First-principles data

When a two-dimensional (2D) nanosheet of orthorhombic MoReS4 (Pmma, no. 51) (1 layer thick) is calculated with rev-vdW-DF2, the density of states within about 0.2 eV of the Fermi level is 0.526 states/eV per atom.
We ran DFT-PBE on a neutral Ga-on-Al antisite in Ga3AlO6 (R3) (40-atom cell, from the pure elements) and found that its defect formation energy is 3.04 eV.
We ran DFT-PBEsol on the (001) surface of monoclinic hafnium dioxide (P21/c, no. 14) (7.9 Å slab) (remark: doubtful: it includes the strain energy of another functional's geometry) and found that its surface energy is 1.52 J/m².
We ran DFT-PBEsol on the (110) surface of chalcopyrite copper indium disulfide (5.8 Å slab) and found that its ionization potential is 5.21 eV. Experimentally, CuInS2 (I-42d) has an ionisation energy of 5.05 eV.
We ran LAK on a two-dimensional (2D) nanosheet of monoclinic WMoS2Te2 (Cm, no. 8) (1 layer thick) (remark: doubtful) and found that its electron affinity is 3.03 eV.
We ran HSE06@PBE on the (11-20) surface of rhombohedral caesium dichloroiodide (R-3m, no. 166) (12.0 Å slab) and found that its calculated smallest direct gap is 3.486 eV.
When a (001)-cut slab of chromium metal (thickness ~10 Å, Ni replacing the outermost Cr atoms) is calculated with WC, the density of states within about 0.2 eV of the Fermi level is 1.203 states/eV per atom, the spin polarisation near the Fermi level is -3.91 % and the largest spin moment on one atom is 0.395 μB.
When the (001) surface of orthorhombic nickel monoboride (Cmcm, no. 63) (5.9 Å slab) is calculated with DFT-PBEsol, the surface energy is 2.83 J/m².
We ran DFT-PBEsol on the (001) surface of α-sodium trioxovanadate(V) (8.3 Å slab) and found that its calculated band gap is 2.77 eV. In experiments on bulk NaVO3 (C2/c), the band gap is 3.1 eV (powder, 295 K, diffuse reflectance).
We ran DFT (LDA) on the (11-20) surface of GaAl2PAs2 (P3m1) (7.9 Å film) and found that its ionization potential is 5.44 eV.
We ran DFT-PBE on the (100) surface of orthorhombic CoNiAl2 (Pmma, no. 51) (4.0 Å slab) and found that its calculated band gap is 0.00 eV.
We ran DFT-PBEsol on monoclinic YGaAl2N4 (C2/m, no. 12) and found that its energy of formation is -1.07 eV per atom.
When Ga3As2Sb (Imm2) is calculated with DFT-PBEsol, the energy of formation is -0.23 eV per atom.
When beta-Ge3N4 (P63/m) is calculated with LAK, the calculated smallest direct gap is 3.033 eV.
When the (010) surface of Ga5P4As (Cm) (7.9 Å film) is calculated with DFT-PBE, the ionization potential is 5.29 eV.
We ran DFT-PBEsol on Ge incorporated on the Al sublattice (GeAl) (site 1 of 2) in trigonal GaAl2BSb4 (P3m1, no. 156) (1 out of 8) and found that its lattice constant a is 4.172 Å, its lattice constant c is 13.94 Å, its mean distance from the doped site to its 4 nearest neighbours is 2.665 Å and its change in volume per atom is 0.247 %.